| compound | symmetry | system | method | remark | result | expt. |
|---|---|---|---|---|---|---|
| Be$_2$S$_3$SeZn$_2$ | P3m1 | - | PET-OMat-S (machine-learned potential) | - | shear modulus (Hill average) 38.51 GPa; Young's modulus (Hill average) 98.35 GPa; elastic constant C11 122.2 GPa; elastic constant C12 47.80 GPa; elastic constant C13 40.57 GPa; elastic constant C33 162.2 GPa | - |
| NaCl-type molybdenum mononitride | - | cell parameters taken from TiN | DFT-PBE | - | density of states within about 0.2 eV of the Fermi level 0.771 states/eV per atom; mean Fermi velocity 6.480 10⁵ m/s | - |
| C$_2$N$_4$Si | Cc | - | MACE-MPA-0 (machine-learned potential) | - | formation energy 0.19 eV/atom | - |
| SSe$_2$TeW$_2$ | P3m1 | P3m1-ordered, unlike-pair fraction 9% | rev-vdW-DF2 | - | volume 21.0 Å³/atom | - |
| N$_4$SiTi$_2$ | I$\bar{4}$2d | - | PET-OMAD-S+D3(BJ) (machine-learned potential) | - | shear modulus (Hill average) 78.50 GPa; Young's modulus (Hill average) 203.8 GPa; elastic constant C11 264.7 GPa; elastic constant C12 150.9 GPa; elastic constant C13 103.5 GPa; elastic constant C33 270.4 GPa | - |
| GeNbS$_8$SiY | I$\bar{4}$m2 | - | MACE-MPA-0 (machine-learned potential) | - | lowest optical phonon at the zone centre (negative if imaginary) -42.52 cm⁻¹ | - |
| Bi$_3$Sb$_2$Te$_5$ | R$\bar{3}$m | - | DFT (r2SCAN) | - | density of states within about 0.2 eV of the Fermi level 0.540 states/eV per atom | - |
| BrHgPSr | Pmm2 | - | r2SCAN+D3(BJ)-ATM | - | volume 30.0 Å³/atom | - |
| alpha-quartz silica | - | - | DFT (r2SCAN) | - | elastic constant C33 106.2 GPa; elastic constant C44 59.17 GPa; Poisson's ratio (Hill average) 0.081; longitudinal speed of sound in a polycrystal 6.039 km/s; transverse speed of sound in a polycrystal 4.077 km/s; elastic Debye temperature 569.0 K | C33 107.2 GPa (α-quartz, 298 K, constant electric field), C44 58.1 GPa (at 303 K, by resonant ultrasound spectroscopy, on single crystals), Poisson's ratio 0.08 (α-quartz, isotropic average), longitudinal speed of sound 6030 m/s (α-quartz, isotropic average, natural mineral), transverse speed of sound 4.09 km/s (295 K, Voigt-Reuss-Hill average of measured elastic constants), Debye temperature 572 K (alpha-quartz, single crystal, 298 K, from elastic constants) |
| AgAu | P$\bar{6}$m2 | - | PBE+SOC | doubtful: it includes the strain energy of another functional's geometry | formation energy -0.03 eV/atom | Ag0.5Au0.5 (alloy, Fm-3m): formation enthalpy -0.95 kcal/mol (solid solution) |
| SnSi3Ge4 | Amm2 | - | DFT (r2SCAN) | - | volume 23.0 Å³/atom | - |
| Pt2S2SeTe | P3m1 | - | DFT (LDA) | doubtful | density of states within about 0.4 eV of the Fermi level 0.592 states/eV per atom | - |
| Al$_2$B$_2$GaN$_5$ | Cm | -1% [001] uniaxial strain | DFT-PBEsol | - | mean electron effective mass 0.45 m_e | - |
| Ba$_2$MnMoSe$_6$ | I4/m | - | DFT (LDA) | not the ground state; doubtful | calculated band gap 0.00 eV | - |
| Co$_2$H$_6$SnZr | Amm2 | (001) biaxial strain, ε$_∥$ = +1.6%, ε$_⊥$ = 0 | DFT-PBEsol | - | density of states within about 0.2 eV of the Fermi level 0.474 states/eV per atom; spin polarisation near the Fermi level -5.48 %; largest spin moment on one atom 0.344 μB; energy relative to the unstrained cell 3.524 meV/atom; mean in-plane stress, positive in tension 4.428 GPa | - |
| GeO$_6$Si$_2$ | C2 | - | PET-OMat-S (machine-learned potential) | - | lowest optical phonon at the zone centre (negative if imaginary) 119.4 cm⁻¹ | - |
| Al$_4$NP$_3$ | P$\bar{4}$3m | - | SevenNet-l3i5 (machine-learned potential) | - | formation energy -0.67 eV/atom | - |
| Li2SrHfGe2 | P-62m | -3.6% uniaxial strain along [11-20], other dimensions held | PET-MAD-S 1.6+D3(BJ) (machine-learned potential) | - | energy relative to the unstrained cell 8.536 meV/atom; uniaxial stress, positive in tension -3.937 GPa | - |
| ordered Sn$_{0.5}$Ge$_{0.5}$S | P4/mmm | - | DFT-PBEsol | doubtful | elastic constant C44 23.67 GPa; Poisson's ratio (Hill average) 0.251; longitudinal speed of sound in a polycrystal 4.855 km/s; transverse speed of sound in a polycrystal 2.799 km/s; elastic Debye temperature 332.8 K | - |
| TiGe | Fm-3m | - | PET-MAD-S 1.6 (machine-learned potential) | without LO-TO splitting | highest zone-center phonon frequency 303 cm-1 | - |
| palladium dioxide (PdO$_2$) | I4$_1$/amd | - | MACE-MPA-0 (machine-learned potential) | - | lowest optical phonon at the zone centre (negative if imaginary) 81.33 cm⁻¹ | - |
| HgSeTeZn | R3m | -2% [0001] uniaxial strain | DFT-PBE | - | mean transverse strain 0.548 % | - |
| NaVSiO4 | Cmcm | - | DFT (r2SCAN) | - | largest spin moment on one atom 1.860 μB | - |
| RhRu$_9$ | P$\bar{6}$m2 | (0001) biaxial strain, ε$_∥$ = +2.4%, ε$_⊥$ = 0 | DFT (r2SCAN) | - | density of states within about 0.2 eV of the Fermi level 0.893 states/eV per atom; energy relative to the unstrained cell 34.24 meV/atom; mean in-plane stress, positive in tension 16.30 GPa | - |